Simulation summary

Formula	Space group	System	Functional	Remark	Highest Γ-point phonon frequency [cm^-1]	lab value
3C-gallium phosphide	-	(001)-plane biaxial strain: -1%	PET-OMat-S (machine-learned potential)	without LO-TO splitting	351	unstrained GaP (zincblende, F-43m): highest zone-centre phonon = 365 cm⁻¹ (quoted experimental phonon frequency)
Sc3Y3AlN7	Cm	-	PET-MAD-S 1.6 (machine-learned potential)	without LO-TO splitting	645	-
TiSiC2	P63mc	-1% biaxial strain in the (0001) plane	PBEsol	without LO-TO splitting	798	-
tetragonal barium orthotitanate (Ba2TiO4)	I4/mmm, tetragonal	-	PBEsol	without LO-TO splitting	510	-
germanium-I	-	-	r2SCAN	without LO-TO splitting	298	highest zone-centre phonon = 300 cm⁻¹ (at room temperature, by Raman spectroscopy, on intrinsic Ge)
cubic Ir2TiZn	Fm-3m, cubic	(111)-plane biaxial strain: -2.4%	LDA	without LO-TO splitting	278	-
trigonal Pb4SnC3Ge2	P3m1, trigonal	-	PET-MAD-S 1.6 (machine-learned potential)	without LO-TO splitting	544	-
rock-salt vanadium carbide	-	-	PBE	without LO-TO splitting	548	-
3C-silicon carbide	F-43m, cubic	(001)-plane biaxial strain: -2%	MACE-MPA-0+D3(BJ) (machine-learned potential)	without LO-TO splitting	783	unstrained SiC (3C (zinc blende), F-43m): highest zone-centre phonon = 797.5 cm⁻¹ (292 K, FTIR reflectance)
InCuAl2O4	P-6m2	-	MACE-MPA-0 (machine-learned potential)	without LO-TO splitting	723	-
Ge2SbGaTe5	P3m1	-	LDA	without LO-TO splitting	175	-
trigonal SnSi7C8	P3m1, trigonal	-	r2SCAN+D3(BJ)	without LO-TO splitting	966	-
orthorhombic Cu3Pd3Sb2	Pmm2, orthorhombic	-	PET-OMat-S (machine-learned potential)	without LO-TO splitting	191	-
tetragonal Sn2PbBaO6	I4mm, tetragonal	-	MACE-MPA-0 (machine-learned potential)	without LO-TO splitting	660	-
L1₀-ordered AgAu	-	uniaxial strain ∥ [100]: -1.5%	PBE	without LO-TO splitting	145	-
orthorhombic SnSi2Ge3	Imm2, orthorhombic	uniaxial strain ∥ [010]: -1%	SevenNet-l3i5 (machine-learned potential)	without LO-TO splitting	347	-